[HSE06 with spin-orbit coupling where it matters, over all directions] NdZnPO in R-3m (remark: without spin-orbit coupling): electron effective mass = 0.66 electron masses
[DFT (PBEsol)] YAl(BO3)2 in R-3, temperature: 300, grain: 20: lattice thermal conductivity along c at 300 K by the Boltzmann equation in PBEsol = 8.65 W/(m K)
[HSE06 with spin-orbit coupling where it matters, at 300 K] SiC in R-3m: density-of-states mass of the holes in HSE06 = 1.45 mₑ
[r2SCAN+DMFT at 600 K with a fixed double counting] HfCoSn in P-62m: resistivity's change with a tenth of the assumed scattering rate = 84 %
[Boltzmann equation in r2SCAN+rVV10] stibnite antimony trisulfide: share of the lattice thermal conductivity that is tunnelling between modes at 300 K by the Boltzmann equation in r2SCAN = 20.00 %, ratio of the best direction's lattice thermal conductivity to the worst's at 300 K by the Boltzmann equation in r2SCAN = 4.68, lattice thermal conductivity in its worst direction at 300 K by the Boltzmann equation in r2SCAN = 0.56 W/(m K), mean width of the phonons, as a share of their frequency, at 300 K by the Boltzmann equation in r2SCAN = 6.00 %, mean lattice thermal conductivity at 300 K by the Boltzmann equation in r2SCAN = 1.35 W/(m K); vs experiment: thermal conductivity = 1.3 W/(m K) (300 K)
[r2SCAN+rVV10] BaMn2Te6 in I4/mmm: width of the clear window above the lowest plasmon = 0.00 eV, width of the hyperbolic range of photon energy = 1.99 eV, chroma C* = 26, lightness L* = 74, redness a* = 21, yellowness b* = 15
[r2SCAN meta-GGA] K2LiVO4 in C2/m: bulk modulus = 41 GPa
[r2SCAN+rVV10] SiC2 in Pbam: contrast of the reflectance between polarisations at 1064 nm = 89 points
[HSE06 hybrid DFT] PbGeTe2 in R3m: calculated band gap = 0.97 eV
[r2SCAN+rVV10] Cs2SbAs in P212121, temperature: 300: lattice thermal conductivity along c at 300 K by the Boltzmann equation in r2SCAN = 0.21 W/(m K)
[HSE06 hybrid DFT] barium aluminum niobate in Fm-3m: calculated band gap = 4.60 eV
[r2SCAN meta-GGA] K2GeH2 in P-1, (001) surface: surface energy = 0.10 J/m²
[ensemble Monte Carlo (on r2SCAN's valleys corrected by HSE06)] ZnIn2Se3 in R3m, bands: hse06, direction: fastest, kelvin: 300, field: 100, length: 50: mean velocity of electrons over their first 50 nm at 100 kV/cm = 2.32 10⁷ cm/s, electron mobility along the field by Monte Carlo = 810 cm²/(V s)
[r2SCAN meta-GGA] Zr3RuOs2 in P-3m1: magnetic moment = 0.00 μB per atom
[r2SCAN meta-GGA] Dy3PaNi4B16 in I-4m2, (111) surface, no spin: surface energy = 1.99 J/m²
[r2SCAN meta-GGA] Hf3BeB4C in P-6m2: shear modulus = 239 GPa, Young's modulus = 541 GPa
[HSE06, on the structure from r2SCAN+U] Ti2TaNbO8 in P1: electronic permittivity = 5.15
[HSE06 hybrid DFT] rosiaite-type calcium metaantimonate: calculated band gap = 4.74 eV; vs experiment: band gap = 3.6 eV (layered structure)
[HSE06+D3] BaCdS2 in R-3m: formation energy = -1.51 eV per atom
[HSE06+D3] tin dioxide in Pbca: magnetic moment = 0.00 μB per atom
[HSE06 hybrid DFT] defect chalcopyrite cobalt thiogallate: calculated band gap = 3.10 eV
[r2SCAN meta-GGA] Y4BiTe3 in Pm-3m: magnetic moment = 0.00 μB per atom
[r2SCAN meta-GGA] La2MoO6 in I4_1/acd: lattice thermal conductivity in its best direction at 300 K by the Boltzmann equation in r2SCAN = 3.44 W/(m K)
[r2SCAN+rVV10] Pt2SnS6 in P-31m: bulk modulus = 40 GPa
[r2SCAN+rVV10] LiCuAsP3 in P-1: bulk modulus = 65 GPa
[r2SCAN meta-GGA] Hf2Ni in I4/mcm: density = 12.98 g/cm³, energy above competing phases = 13 meV/atom, cohesive energy = 6.11 eV/atom, states at Fermi level = 0.65 per eV per atom
[r2SCAN meta-GGA] CrV7O12 in R3: density = 5.04 g/cm³, energy above competing phases = 8 meV/atom, cohesive energy = 6.13 eV/atom, states at Fermi level = 0.50 per eV per atom
[r2SCAN+rVV10] Y3InTe2 in Immm: density = 6.00 g/cm³, energy above competing phases = 19 meV/atom, cohesive energy = 4.71 eV/atom, states at Fermi level = 0.22 per eV per atom
[isotropic Eliashberg theory in r2SCAN] Ti4CP3 in P-3m1, spin-orbit: if heavy: superconducting temperature by isotropic Eliashberg theory in r2SCAN, with any correction for spin-orbit coupling = 0.0 K
[r2SCAN+rVV10] MoReS3Cl(001) in P-1: surface energy = 0.16 J/m²
[HSE06 hybrid DFT] Ba2SnSbN in R3m: calculated least direct gap = 1.82 eV
[r2SCAN meta-GGA] perovskite calcium ruthenium trioxide: calculated band gap = 0.00 eV; vs experiment: band gap = 0 eV (a metal, no gap)